Computed values

1. Rb2SrCaAsP (Pm), -1.5% uniaxial strain along [100]: TM computed band gap E_g 1.2 eV
2. trigonal TiTa2Si2C5 (P3m1, no. 156), at 15 GPa: r²SCAN computed band gap E_g 0.0 eV
3. triclinic C12H14N4O6Zn (P-1, no. 2): r2SCAN+D3(BJ) electron effective mass 1.77 m₀
4. Ta6Al7 (R-3m): PET-OMat-S (machine-learned potential) ΔE_f -0.2 eV atom⁻¹
5. rhombohedral PbRhSrBa (R3m, no. 160): r2SCAN-L (remark: doubtful) mean carrier speed at the Fermi energy 2.984 10⁵ m/s
6. ZnAg2SnS4 (I222): MGGAC computed minimum vertical band gap 2.169 eV
7. tetragonal Cr8WTaHf2 (P-4m2, no. 115): GGA-PBEsol ΔE_f -0.1 eV atom⁻¹
8. orthorhombic Nb6PbSe16 (Amm2, no. 38): HSE06 density of states within about 0.4 eV of the Fermi energy 0.285 states/eV per atom
9. Mg2AuInS4 (I-42m), +3% biaxial strain in the (001) plane, other dimensions held: PET-MAD-S 1.6 (machine-learned potential) elastic strain energy 15.74 meV per atom, mean in-plane normal stress in the tension-positive convention 3.375 GPa
10. trigonal Sn4CuAgNi2 (P-3m1, no. 164): v2-sregTM density of states within about 0.2 eV of the Fermi energy 0.408 states/eV per atom
11. SrIn2O4 (I4/mmm): HSE06+D3(BJ) computed band gap E_g 2.2 eV; vs measured: SrIn2O4 (orthorhombic, Pnma): band gap 3.67 eV (powder, diffuse reflectance)
12. monoclinic AuAg2RbS2 (C2/c, no. 15): HSE06 V/N 31 Å3/atom
13. orthorhombic AuBa (Pnma, no. 62): r²SCAN V/N 33 Å3/atom; vs measured: volume 32.83 Å³/atom (diffraction)
14. rhombohedral Al5GaInAs7 (R3m, no. 160): r²SCAN polycrystalline transverse sound velocity 3.154 km s⁻¹, θ_D from elastic constants 363.6 K
15. orthorhombic zinc metasilicate (Ibam, no. 72), -1% uniaxial strain along [001]: HSE06 computed band gap E_g 5.4 eV
16. tetragonal CuPtIr2 (P4/mmm, no. 123): HSE06 lowest zone-centre optic mode frequency (negative when imaginary) 94.24 cm^-1